{"formula": "monoclinic Sc6Bi2SbSe3", "sg": "C2/m", "xc": "WC", "density of states within about 0.4 eV of the Fermi level [states/eV per atom]": 0.519}
{"formula": "tetragonal MgHgSi2P4", "sg": "I-4", "xc": "HSE06", "calculated band gap [eV]": 2.20}
{"formula": "tetragonal Sr2MgIr4Sn3", "sg": "P-4m2", "xc": "MACE-MPA-0 (machine-learned potential)", "shear modulus (Hill average) [GPa]": 27.34, "Young's modulus (Hill average) [GPa]": 74.68, "elastic constant C11 [GPa]": 125.2, "elastic constant C12 [GPa]": 56.72, "elastic constant C13 [GPa]": 87.58, "elastic constant C33 [GPa]": 136.7}
{"formula": "Cs2ScAgF6", "sg": "Fm-3m", "xc": "HSE06", "formation energy [eV per atom]": -3.10}
{"formula": "InSn", "sg": "P-6m2", "case": "(11-20) surface, 14.6 Å film", "xc": "optPBE-vdW", "density of states within about 0.2 eV of the Fermi level [states/eV per atom]": 0.543}
{"formula": "VCoAs", "case": "(110) surface slab, thickness t ≈ 8 Å (ordered-cell indices), Ru substitution at the outermost Co sites", "xc": "PBEsol+DMFT", "largest lasting moment of a d shell in the paramagnet [μB]": 0.501, "largest instantaneous moment of a d shell [μB]": 1.907, "mass enhancement of the quasiparticles": 1.374}
{"formula": "tetragonal BeCdSe2 (110)", "sg": "I-42d", "case": "4.0 Å thick film", "xc": "PBEsol", "electron affinity [eV]": 3.50}
{"formula": "CdI2-type zirconium ditelluride", "case": "iron replacing zirconium (Fe_Zr), substituted fraction x = 1/9", "xc": "M06-SX", "net spin moment of the cell [μB]": 5.188, "largest spin moment on one atom [μB]": 3.810}
{"formula": "tetragonal Y2Pt3CuGe4", "sg": "P-4m2", "case": "neutral yttrium antisite on the platinum site (Y_Pt) (5-fold site), supercell of 30 atoms", "xc": "HSE06", "density of states within about 0.4 eV of the Fermi level [states/eV per atom]": 0.303}
{"formula": "hexagonal Ti4C2AsP (11-20)", "sg": "P-6m2", "case": "7.8 Å thick film", "xc": "r2SCAN", "work function [eV]": 4.23}
{"formula": "trigonal BaLa2Co", "sg": "P-3m1", "xc": "PBEsol", "volume [Å³ per atom]": 34.3}
{"formula": "cubic ZrRuSb (110)", "sg": "F-43m", "case": "11.1 Å thick film", "xc": "HSE06", "density of states within about 0.2 eV of the Fermi level [states/eV per atom]": 0.582}
{"formula": "monoclinic SnGeSSe", "sg": "P21/m", "xc": "rev-vdW-DF2", "mean electron effective mass [electron masses]": 0.21}
{"formula": "Cs3MnI5", "sg": "I4/mcm", "case": "Ra substituting for Cs (10-fold site), 1 in 12", "xc": "r2SCAN+rVV10", "net spin moment of the cell [μB]": 19, "largest spin moment on one atom [μB]": 4.405}
{"formula": "hexagonal Hf5TiN6", "sg": "P-6m2", "case": "vanadium replacing titanium, substituted fraction x = 1/4", "xc": "PBEsol", "substitution energy [eV]": 1.74}
{"formula": "orthorhombic Y2Ni3B6 (010)", "sg": "Cmmm", "case": "12.9 Å thick film", "xc": "PBEsol", "surface energy [J/m²]": 3.04}
{"formula": "tetragonal Sc3ZrGa12", "sg": "P4/mmm", "case": "neutral gallium vacancy (V_Ga) (site 3 of 5), supercell size: 32 atoms, reference: pure elements", "xc": "r2SCAN", "formation energy [eV]": 0.60}
{"formula": "monoclinic Zr8N3O2 (100)", "sg": "C2/m", "case": "15.6 Å thick film", "xc": "PBEsol", "work function [eV]": 4.23}
{"formula": "2H-silver", "lab value": "volume 17.81 Å³/atom (diffraction)", "xc": "r2SCAN", "volume [Å³ per atom]": 17.3}
{"formula": "orthorhombic Ti6VRh5", "sg": "Cmmm", "xc": "MACE-MPA-0 (machine-learned potential)", "formation energy [eV per atom]": -0.68}
{"formula": "La4CoCl5", "sg": "C2/m", "case": "(010) surface, 8.7 Å film", "xc": "r2SCAN", "mean distance to the nearest neighbour [Å]": 2.688, "distance between the film's outermost nuclei [Å]": 7.067, "shortest distance between two atoms [Å]": 2.281}
{"formula": "trigonal Ti2Sn2SSe7", "sg": "P3m1", "case": "neutral selenium vacancy (V_Se) (site 3 of 7), supercell size: 36 atoms, reference: pure elements", "xc": "vdW-DF-C09", "remark": "doubtful: it includes the strain energy of another functional's geometry", "formation energy [eV]": 1.23}
{"formula": "BaMg2Sb2", "sg": "C2/c", "xc": "PBEsol", "calculated widest gap near the Fermi level [eV]": 1.075, "calculated gap between filled and empty levels [eV]": 1.075}
{"formula": "monoclinic K3Ag2AuAs2", "sg": "C2/m", "xc": "HSE06", "mean distance from Au to its 2 nearest neighbours [Å]": 2.509, "mean distance from Ag to its 2 nearest neighbours [Å]": 2.555}
{"formula": "SrAsP2", "sg": "P-1", "xc": "PET-OMAD-S (machine-learned potential)", "bulk modulus [GPa]": 46}
{"formula": "rhombohedral HgInAsSe", "sg": "R3m", "case": "cadmium replacing indium (Cd_In), substituted fraction x = 1/7", "xc": "LDA", "remark": "doubtful: it includes the strain energy of another functional's geometry", "substitution energy [eV]": 0.86}
{"formula": "Cs2KVCl6", "sg": "Fm-3m", "xc": "OFR2", "remark": "doubtful: the average over energy may be far from the value at the Fermi level itself, and can even change the other way", "density of states within about 0.4 eV of the Fermi level [states/eV per atom]": 0.414}
{"formula": "orthorhombic ordered GaP0.4Sb0.6 (100)", "sg": "Imm2", "case": "4.1 Å thick film", "xc": "HSE06", "surface energy [J/m²]": 0.46}
{"formula": "orthorhombic KLi2As", "sg": "Pmmn", "xc": "LDA", "shear modulus (Hill average) [GPa]": 17.04, "Young's modulus (Hill average) [GPa]": 41.76, "Poisson's ratio (Hill average)": 0.225, "longitudinal speed of sound in a polycrystal [km/s]": 4.419, "transverse speed of sound in a polycrystal [km/s]": 2.632, "elastic Debye temperature [K]": 311.6}
{"formula": "orthorhombic Cs2Rb2Na8As3P", "sg": "Fmm2", "xc": "HSE06", "energy of mixing from CsRbNa4As2 and CsRbNa4P2 in the Pmm2 structure [meV/atom]": 0.335}
{"formula": "monoclinic Ga2V2O7 (010)", "sg": "C2/m", "case": "8.5 Å thick film", "xc": "HISS", "net magnetic moment [μB per atom]": 0.18}
{"formula": "tetragonal Y5RhPd4 (101)", "sg": "P4/mmm", "case": "13.5 Å thick film", "xc": "r2SCAN", "work function [eV]": 3.45}